DFT results

AuNiCo6In4 in P3m1 by PBEsol -> mean atomic volume 14.2 Å³ per atom
MgTaVO6 in Cm by PET-OMat-S (machine-learned potential) -> mean atomic volume 12.1 Å³ per atom
LaNa2BiS4 in P2/m by MACE-MPA-0 (machine-learned potential) -> mean atomic volume 25.3 Å³ per atom
CrTi5ZrN7 in R3m by r2SCAN -> mean atomic volume 9.8 Å³ per atom
Al4SnGeTe2 in I-4, [110] axis strained uniaxially by +2.4% by PBEsol -> mean atomic volume 28.6 Å³ per atom
LiBa4Bi3O12 in Im-3m, [111] axis strained uniaxially by -2% by PBEsol -> mean atomic volume 15.2 Å³ per atom
AgInAl2O4 in P-6m2 by MACE-MPA-0 (machine-learned potential) -> mean atomic volume 12.0 Å³ per atom
Pt2Ni2AgRu3 in Amm2 by PET-OMat-S (machine-learned potential) -> mean atomic volume 14.0 Å³ per atom
Fe7Ni3 in C2/m, [001] axis strained uniaxially by -1% by MACE-MPA-0 (machine-learned potential) -> mean atomic volume 11.5 Å³ per atom
fluorite neptunium dioxide by rVV10+U -> mean atomic volume 14.0 Å³ per atom [experimental value: volume = 13.37 Å³/atom (diffraction)]
TaCu3 in Fm-3m by AM05 -> mean atomic volume 12.9 Å³ per atom
Nb2PtPd3 in Pmm2 by PET-OMat-S (machine-learned potential) -> mean atomic volume 16.0 Å³ per atom
Fe3MnNi12 in P4/mmm by HISS -> mean atomic volume 11.3 Å³ per atom
perovskite-type CeRh3B by r2SCAN -> mean atomic volume 15.0 Å³ per atom [experimental value: volume = 14.56 Å³/atom (diffraction)]
Ag7Cu in P4/mmm, -1% (110) biaxial strain by GFN1-xTB (tight binding) -> mean atomic volume 18.2 Å³ per atom
chlorine (Cl) in I4/mmm by LDA -> mean atomic volume 20.8 Å³ per atom [experimental value: Cl (Cmce): volume = 28.86 Å³/atom (113 K, diffraction)]